Computed values

Formula	Symmetry	System	Functional	Remark	Result	experiment
(10-11) LiCa2Pd3 surface	#166	-	DFT-r2SCAN	-	surface formation energy 1.01 J/m2	-
Li2IrGa	#216	pH: 1	a Pourbaix diagram (r2SCAN, with tabulated energies of ions and oxides)	-	ΔG_pbx (pH 1, 0.5 V) 2.30 eV per atom; dissolved plus gaseous atom fraction on an O- and H-free basis (pH = 1, E = 0.5 V) 75 %; volume ratio of oxygen-containing solid products to the parent phase at pH 1 and 0.5 V 0.0	-
LaRuGe	#129	compare: mixture	RPBE against the same mixture relaxed again	-	ΔE_RPBE vs. competing-phase mixture -30 meV atom⁻¹	-
TbTiSi	#129	-	DFT-r2SCAN	4f moments left out	magnetic moment 0.07 μB per atom	-
CeCoGa	#12	-	RPA on RPBE's orbitals, for PBEsol's lowest face	-	RPA surface energy 1.63 J/m2	-
Cu3PSe2S2	#31	carriers: electrons	DFT-HSE06	-	HSE06 electron effective mass along the lightest direction without SOC 0.43 mₑ; HSE06 conduction-band effective mass in the heavy-mass direction neglecting spin–orbit interaction 1.13 mₑ; assured conduction-band density of states effective mass at the HSE06 level without spin–orbit interaction 0.27 mₑ; electron Fermi surface complexity factor (HSE06, no SOC) 1.8; assured n-type complexity factor calculated with HSE06 neglecting spin-orbit interaction 0.90; non-SOC HSE06 minimum direct CB to CB+1 energy difference near the conduction band bottom 0.06 eV	-
Tl2SnSe5	#140	-	DFT-HSE06	-	calculated bandgap 0.92 eV	-
nickel(II) thiocyanate	#12	-	r2SCAN+rVV10	-	bulk elastic modulus 30 GPa	bulk modulus = 15.6 GPa (295 K, neutron powder diffraction to 6.7 kbar)